iridium sesquisulfide [Pbcn, No. 60]; HSE06; theoretical energy gap 1.84 eV
tetragonal strontium molybdate(VI), with r2SCAN cell and atomic positions; DD-RSH-CAM with spin-orbit coupling; theoretical energy gap 7.01 eV
monoclinic molybdenum(IV) oxide; HSEsol; theoretical energy gap 0.12 eV
delta-yttrium sesquisulfide; B3LYP; theoretical energy gap 2.94 eV [experimental value: band gap = 2.58 eV (monoclinic)]
tantalum nickel sulfide [Cmcm, No. 63]; revPBE+D3; theoretical energy gap 0.00 eV [experimental value: band gap = 0.3 eV (single crystal, 15 K, electronic Raman scattering)]
orthorhombic CsPbBr3 [Pnma], on the r2SCAN+rVV10 structure; HSE06; theoretical energy gap 2.67 eV
LBO (LBO) [Pna2_1, No. 33], with r2SCAN cell and atomic positions; PBE0; theoretical energy gap 9.11 eV [experimental value: band gap = 7.75 eV (298 K, direct)]
Ba4Ge3S9Cl2 [P6_3, No. 173]; B3LYP; theoretical energy gap 3.95 eV [experimental value: band gap = 2.91 eV (hexagonal)]